First-principles data

HSE06 predicts that RbKMn₂F₆ in I-42m (remark: not the ground state) has a theoretical E_gap of 3.93 eV.
GAM predicts that CaAg2Ga2 in P4/nmm has a theoretical E_gap of 0.00 eV.
vdW-DF-cx gives the (11-20) facet of Mg₂Cd₃STe₄ in R3m (8.9 Å slab) a theoretical E_gap of 1.95 eV.
LDA predicts that the (010) facet of In₃Al₂NP₄ in Cm (7.8 Å slab) has a theoretical E_gap of 1.35 eV.
Measurements on bulk YTaO4 (phase not stated) find an optical gap of 5.1 eV (absorbance spectrum). HSE06 gives the (110) facet of YTaO₄ in I4₁md (4.9 Å slab) a theoretical E_gap of 5.95 eV.
When bulk CsYHgSe3 (Cmcm) is measured, the band gap is 2.54 eV (single crystal, (001) face, single-crystal optical absorption). HSE06 gives the (110) facet of CsYHgSe₃ in Cmcm (8.1 Å slab) a theoretical E_gap of 3.13 eV.
r²SCAN predicts that La₂BiS in R-3m has a theoretical E_gap of 0.00 eV.
HSE06 gives the (010) facet of Ti₃MoPt in Cmcm (7.9 Å slab) a theoretical E_gap of 0.00 eV.
HSE06 predicts that the (110) facet of Pd₈Si₂P in C2/m (7.7 Å slab) has a theoretical E_gap of 0.00 eV.
r²SCAN gives CaY₂Te₃ in P-3m1 a theoretical E_gap of 0.00 eV.
r²SCAN predicts that the (11-20) facet of NiAl₅ in P-3m1 (4.2 Å slab) has a theoretical E_gap of 0.00 eV.
As measured, bulk TiSe2 (1T, normal state (1x1x1), P-3m1) has a band gap of 0.08 eV (300 K, ARPES). HISS gives the (001) facet of TiSe₂ in Fd-3m (10.0 Å slab) a theoretical E_gap of 0.89 eV.
r2SCAN+rVV10 predicts that the (010) surface of Ca2MgPAs in Cmc21 (7.9 Å film) has a theoretical E_gap of 1.39 eV.
r²SCAN gives the (11-20) surface of RuPt2Au in R-3m (5.5 Å film) a theoretical E_gap of 0.00 eV.
HSE06 predicts that BaSrNiH4 in Cmcm has a theoretical E_gap of 0.99 eV.
r²SCAN gives the (11-20) facet of CaPb₂Te₃ in P-3m1 (11.3 Å slab) a theoretical E_gap of 1.08 eV.